Formula, Space group, Case, Method, Result, experiment
CsBrF2, #194, -, CAM-B3LYP+SOC, calculated direct band gap 7.938 eV, -
Ag3TiF7, #8, same cell size and shape as Ag3HfF7, LC-ωPBE, calculated direct band gap 9.836 eV, -
HfSSe, #11, -, DD-r2SCANH, calculated direct band gap 1.822 eV, -
cubic perovskite CsCaCl3, -, -, evGW0@r2SCAN, calculated direct band gap 8.785 eV, -
Cd5HgS6, P31m, on the lattice of Cd5HgSe6, SOGGA11-X, calculated direct band gap 3.179 eV, -
GaB3N2P2, #44, -, PBEsol+D3(BJ), calculated direct band gap 1.069 eV, -
YGaF6, #225, ε_biax = +1% in the (001) plane, DD-r2SCANH, calculated direct band gap 12.98 eV, -
GaAlB2P4, Pm, "-2.4% biaxial strain in the (100) plane, other dimensions held", mBJ, calculated direct band gap 1.085 eV, -
LiMgHgAs, F-43m, -, r2SCAN, calculated direct band gap 0.295 eV, -
CuPt-ordered InAlP2, -, under 1.5 GPa, evGW0@r2SCAN, calculated direct band gap 2.722 eV, "Al0.5In0.5P (alloy, F-43m): smallest direct gap 2.69 eV (film, 5 K)"
InGa2PAs2, #44, -, HSE12, calculated direct band gap 1.431 eV, -
In2Al3N5, R-3m, +1% uniaxial strain along [11-20], HSE06, calculated direct band gap 3.591 eV, -
Li5TaO5, #12, -, CAM-B3LYP, calculated direct band gap 8.769 eV, -
R-Nb2O5, -, "ε_[010] = -2%, uniaxial", DD-r2SCANH, calculated direct band gap 5.090 eV, "unstrained Nb2O5 (orthorhombic T-phase, Pbam): band gap 3.42 eV (powder, UV-vis spectroscopy)"
Ga2Al3P5, #8, -, DD-RSH-CAM, calculated direct band gap 2.779 eV, -
RbSeO4, P-1, on the lattice of KSeO4, LDA, calculated direct band gap 3.224 eV, -
BaPtTeO6, P312, -, HSE06, calculated direct band gap 3.940 eV, -
CaAl2S4, I422, -, mTASK, calculated direct band gap 5.511 eV, "CaAl2S4 (Fddd): band gap 4.83 eV (single crystal, 13 K, optical absorption)"
LiLu2O3H, Immm, on the lattice of LiLa2O3H, mBEEF, calculated direct band gap 3.494 eV, -
CaBePH, #156, -, HSEsol, calculated direct band gap 2.886 eV, -
SiSe2, #72, same cell size and shape as SiS2, HSE06+D3(BJ), calculated direct band gap 2.663 eV, -
HfTiSe4, #10, ε_biax = +2% in the (100) plane, r2SCAN, calculated direct band gap 0.258 eV, -
ZnO, #186, -, HSE06, calculated direct band gap 2.438 eV, "ZnO (hexagonal, P63mc): band gap 3.3 eV"
Li2RhO2F, #164, -, r2SCAN, calculated direct band gap 2.156 eV, -
wurtzite CdSe, #186, under 0.5 GPa, DD-RSH-CAM, calculated direct band gap 1.729 eV, "CdSe (hexagonal, P63mc) at ambient pressure: band gap 1.7 eV"
BiSeI, C2/m, -, HSE06+D3(BJ), calculated direct band gap 1.982 eV; orientationally averaged effective hole mass (harmonic average) 0.615 mₑ; Voigt–Reuss–Hill shear modulus 14.88 GPa; Hill-averaged Young's modulus 37.59 GPa; Poisson's ratio ν_H in the Hill approximation 0.263, "BiSeI (Pnma): smallest direct gap 1.39 eV (film, room-temperature photoluminescence peak)"
TiMnRhSn, #216, -, HSE12, calculated direct band gap 1.822 eV; orientationally averaged effective hole mass (harmonic average) 0.404 mₑ, -
NaAu2AlF6, #148, -, WC, calculated direct band gap 0.923 eV, -
W3MoSe2Te6, #156, -, PBE0, calculated direct band gap 1.282 eV, -
ScInF4, #15, -, DD-RSH-CAM, calculated direct band gap 4.828 eV, -
B2Al4AsSb5, #156, sheared by +6.75% between the [0001] and [1-100] axes, HSE06, calculated direct band gap 0.398 eV, -
BeZnTe2, #156, -, HSE06, calculated direct band gap 2.761 eV, -